Computed values

| Compound | Space group | Case | measured | Method | Remark | Result |
|---|---|---|---|---|---|---|
| rutile-type CrO2 | - | - | saturation moment per atom 0.63 μB (powder, 5 K, SQUID magnetometry) | rev-vdW-DF2+U | - | total magnetic moment per atom 0.67 μB/atom |
| Cu2GeTe3 | - | slab cut parallel to the (010) plane, about 13 Å thick | - | HSEsol | - | calculated energy gap 0.00 eV |
| Ag2CdSnS2Se2 | C2 | neutral S-on-Sn antisite, 32-atom cell, from the pure elements | - | DFT-HSE06 | doubtful: it includes the strain energy of another functional's geometry | energy of formation 4.01 eV |
| Tl2SiSe3 | P-1 | I substituting for Se (site 3 of 3), 5.56% I | undoped Tl2SiSe3 (phase not stated): band gap 2.1 eV | RS-DDH | doubtful | calculated maximum bandgap in the neighbourhood of the Fermi energy 1.247 eV |